GLLB-SC predicts that a two-dimensional structure of ZrAsBr (uniaxially strained in-plane by -1.2%, normal to a shortest lattice vector) has a calculated bandgap of 2.60 eV.
PBE+D3(BJ) predicts that WMo3S2Se6 in Cm (-1.5% biaxial strain in the (100) plane) has a calculated bandgap of 0.77 eV.
GLLB-SC predicts that BaSrHf2O6 in P4/mmm, tetragonal (P4/mmm-ordered, unlike-pair fraction 33%) has a calculated bandgap of 6.73 eV.
HSE06@PBE predicts that WMoO6 in P4cc (+1.5% uniaxial strain along [001]) has a calculated bandgap of 2.48 eV.
DFT (r2SCAN) predicts that AlInO3 in R-3, rhombohedral has a calculated bandgap of 3.32 eV.
hybrid DFT (HSE06) predicts that In5GaN5Sb in P3m1, trigonal has a calculated bandgap of 0.00 eV.
rSCAN predicts that rutile GeO2 in P42/mnm (started as Pnnm) has a calculated bandgap of 1.92 eV. When it is measured, the band gap is 4.68 eV (rutile, 10 K, optical absorption).
GW (G₀W₀@LDA) predicts that MgHgI4 in P-4m2 (-1.5% biaxial strain in the (001) plane) has a calculated bandgap of 2.94 eV.
PBE0@PBE predicts that Na2PtCl6 in Fm-3m, cubic has a calculated bandgap of 3.68 eV.
DFT (PBEsol) gives ordered Ta2.5Nb2.5Ge3 in Cm, monoclinic (sheared by +3.6% between the [010] and [100] axes) a calculated bandgap of 0.00 eV.
DFT (PBEsol) predicts that Sc2BiFeO6 in Cm, monoclinic ((001) biaxial strain, ε∥ = +2%, ε⊥ = 0) has a calculated bandgap of 1.00 eV.
HSE06@PBE gives MoSSe in P-6m2, hexagonal (ε_[11-20] = +2%, uniaxial) a calculated bandgap of 1.08 eV. When MoSSe (P3m1) is measured, the band gap is 1.96 eV (film, 1 layer, 13 K, scanning tunnelling spectroscopy).
DFT (PBE) gives YFeO3 in R-3c, rhombohedral a calculated bandgap of 0.00 eV. Experiment gives YFeO3 (Pnma) a band gap of 2.6 eV (n-type).
hybrid DFT (HSE06) gives a two-dimensional structure of ZrMoSe4 a calculated bandgap of 0.00 eV.
PBEsol0 predicts that GeSi2N4 in P21/m, monoclinic has a calculated bandgap of 5.82 eV.
rev-vdW-DF2 gives Pb2OS in P-4m2, tetragonal a calculated bandgap of 0.17 eV.
GW (G₀W₀@PBE) gives cubic CaZrO3 in Pm-3m a calculated bandgap of 4.95 eV.
LDA (VWN) gives a two-dimensional structure of ordered MoS0.5Se1.5 (both in-plane lattice constants changed by +1.6%) a calculated bandgap of 1.22 eV.
PBEsol0 gives SnO in Pmn21, orthorhombic a calculated bandgap of 2.65 eV. In experiments on SnO (P4/nmm), the band gap is 0.7 eV (indirect, approximate).
hybrid DFT (HSE06) predicts that ordered GeS0.75Se0.25 in R-3m, rhombohedral (remark: doubtful: the step to a band edge, which was taken from another method's bands, may not hold here) has a calculated bandgap of 0.00 eV.
DFT (PBE) predicts that Ge2BiIn3S8 in C222, orthorhombic has a calculated bandgap of 0.00 eV.
DFT (r2SCAN) predicts that MgSnZn2O4 in C2/m, monoclinic (P = 12 GPa) has a calculated bandgap of 0.52 eV.
DFT (LDA) gives IrPtCu6 in P-6m2, hexagonal a calculated bandgap of 0.00 eV.
DFT (PBE) predicts that Mg5Zn2O7 in R-3m, rhombohedral (ε_[11-20] = +3%, uniaxial) has a calculated bandgap of 2.86 eV.